First-principles data

TiSn3Te8 [R-3m] / SevenNet-0 (machine-learned potential) / bulk modulus B_0 12 GPa
W3MoSe6Te2 [Pmm2] / PET-OMat-S+D3(BJ) (machine-learned potential) (remark: without LO-TO splitting) / top zone-centre optical mode 330 cm⁻¹
TaCoNiAl [P4mm] / LDA / calculated band-gap energy 0.00 eV
L12 Co3Pt, at 5 GPa / PBEsol / net magnetic moment μ 1.37 μB per atom
Zr2Ti2CoPt [C2/m], +2% biaxial strain in the (100) plane / PBEsol / d_max from Co to its first coordination shell 2.689 Å / out-of-plane strain normal to (100) -2.005 %
LaAlO3 [Imma], at 4 GPa / PBEsol / d_max from Al to its first coordination shell 1.886 Å / relative volume change -1.933 %
AgCd [Fd-3m] / LDA / cell volume per atom 17.4 A^3/atom; vs lab value: AgCd (Pm-3m): volume 18.46 Å³/atom (diffraction)
TaSi6C7 [R3m] / PET-OMat-S (machine-learned potential) / bulk modulus B_0 203 GPa